Within DFT (PBEsol), LiF (Fm-3m) (-0.5% biaxial strain in the (111) plane) (remark: doubtful) is found to have a mh* (harmonic average over directions) of 2.291 m0.
NbRuGa2 (I-4m2) (on the lattice of NbRuAl2) was studied in PET-OMat-S (machine-learned potential) (remark: without LO-TO splitting), where its highest phonon wavenumber at q = 0 (without LO–TO splitting) equals 224 cm-1.
Within DFT (PBEsol), the scandium gallium aluminum nitride ScGaAl2N4 (P4mm, tetragonal) is found to have a Debye temperature from elastic wave velocities of 914.8 K.
Within DFT (PBEsol), face-centered cubic Ir (+3% biaxial strain in the (001) plane, other dimensions held) is found to have a bulk resistivity × MFP, basal plane of 3.719 10⁻¹⁶ Ω m², a ρλ product along [001] of 3.981 10⁻¹⁶ Ω m², a strain energy per atom of 64.37 meV/atom and a half-trace of the in-plane stress tensor (compression negative) of 22.62 GPa.
cubic BAs (at 9 GPa) was studied in DFT (PBEsol), where its volume equals 12.9 Å^3/atom. Experiment gives BAs (F-43m) at ambient pressure a volume of 13.63 Å³/atom (diffraction).
ordered Ge0.5Si0.5C (P-6m2, hexagonal) (-1% uniaxial strain along [1-100]) was studied in PBE+D3(BJ), where its mean lateral strain ε_lat equals 0.171 %.
Within PET-OMAD-S (machine-learned potential), the lanthanum lead telluride LaPbTe2 (P4/mmm, tetragonal) is found to have an energy of mixing ΔE_mix (reference states: LaTe and PbTe, both in space group Fm-3m) of 27.61 meV/atom.
Within PET-OMat-S+D3(BJ) (machine-learned potential), zinc-blende CdTe (F-43m) (+0.75% biaxial strain in the (111) plane) is found to have a volume of 35.0 Å^3/atom. Experimentally, unstrained CdTe (F-43m) has a volume of 34.01 Å³/atom (diffraction).
Within DFT (PBEsol), AlBNP (P3m1, trigonal) (-0.5% uniaxial strain along [11-20]) is found to have a mh* (harmonic average over directions) of 0.393 m0, a G_Hill of 115.5 GPa, a Young's modulus (Voigt–Reuss–Hill average) of 283.5 GPa, a strain energy per atom of 0.315 meV/atom and a stress along the uniaxial loading direction (positive for tension) of -1.738 GPa.
intermetallic NaCu2 (P6/mmm, hexagonal) was studied in DFT (PBEsol), where its volume equals 17.4 Å^3/atom.
Within DFT (PBEsol), defect chalcopyrite CdGa2S4 (I-4, tetragonal) is found to have a compression modulus of 41 GPa.
Within DFT (PBEsol), Ti2RuC (P63/mmc) is found to have an elastic stiffness constant C33 of 416.6 GPa, an elastic stiffness constant C44 of 36.70 GPa, a Poisson's ratio from the Hill-averaged bulk and shear moduli of 0.344, a speed of sound (longitudinal, polycrystalline) of 6.789 km s⁻¹, a transverse elastic wave velocity in the polycrystal of 3.310 km s⁻¹ and a Debye temperature from elastic wave velocities of 479.6 K.
Within DFT-LDA, B2 MgLa (Pm-3m, cubic) (-2% uniaxial strain along [001]) is found to have a volume of 28.7 Å^3/atom. As measured, unstrained MgLa (Pm-3m) has a volume of 31.17 Å³/atom (diffraction).
Within r2SCAN meta-GGA, ordered Al0.75In0.25 (Pm-3m, cubic) (remark: doubtful: it includes the strain energy of another functional's geometry) is found to have a formation enthalpy of 0.17 eV atom⁻¹.
rocksalt CsF was studied in DFT-LDA, where its Poisson's ratio from the Hill-averaged bulk and shear moduli equals 0.340, its speed of sound (longitudinal, polycrystalline) equals 3.147 km s⁻¹, its transverse elastic wave velocity in the polycrystal equals 1.550 km s⁻¹ and its Debye temperature from elastic wave velocities equals 178.2 K. As measured, it has a Poisson's ratio of 0.323 (NaCl structure, polycrystal, 298 K, Voigt-Reuss-Hill average of single-crystal constants, from single-crystal elastic constants) and a Debye temperature of 245 K (from measurements near half the Debye temperature).
Within rSCAN, tetragonal PbTiO3 (P4mm) (remark: doubtful: it includes the strain energy of another functional's geometry) is found to have a formation enthalpy of -2.61 eV atom⁻¹. In the lab, PbTiO3 (P4mm) shows a formation enthalpy of -2.468 eV/atom (single crystal, 298 K, Knudsen effusion mass spectrometry with DSC heat capacities).
intermetallic CuAl (P63/mmc, hexagonal) (on the lattice of AgAl) was studied in PW91, where its average DOS within approximately ±0.2 eV of the Fermi level equals 0.384 states/eV per atom and its average vF equals 8.021 10⁵ m/s.
intermetallic Y3CuAu2 (P-3m1, trigonal) was studied in DFT (PBE), where its average DOS within approximately ±0.4 eV of the Fermi level equals 0.701 states/eV per atom and its energy of mixing ΔE_mix (reference states: YCu and YAu, both in space group Pm-3m) equals 0.362 meV/atom.
Within PET-OMat-S (machine-learned potential), beta-NaN3 (started as R3m) is found to have a volume of 15.2 Å^3/atom.
the titanium niobium vanadium nitride Ti2NbVN4 (Cmmm, orthorhombic) was studied in PET-MAD-S 1.6 (machine-learned potential), where its formation enthalpy equals -1.57 eV atom⁻¹.
Within PET-OMat-S (machine-learned potential), In3P2Sb (Imm2, orthorhombic) is found to have a Debye temperature from elastic wave velocities of 247.8 K.
Within HSE06+D3(BJ), antifluorite Mg2Ge (Fm-3m) is found to have a calculated direct band gap of 1.769 eV. Experimentally, it has a smallest direct gap of 1.64 eV (antifluorite, E0 transition at k = 0, tentative assignment, electroreflectance).
Within DFT (PBEsol), CdGeN2 (R-3m, rhombohedral) is found to have a volume of 11.0 Å^3/atom.
rhombohedral CuScO2 was studied in DFT-LDA, where its elastic stiffness constant C33 equals 432.4 GPa, its elastic stiffness constant C44 equals 18.28 GPa, its Poisson's ratio from the Hill-averaged bulk and shear moduli equals 0.366, its speed of sound (longitudinal, polycrystalline) equals 6.863 km s⁻¹, its transverse elastic wave velocity in the polycrystal equals 3.158 km s⁻¹ and its Debye temperature from elastic wave velocities equals 461.1 K.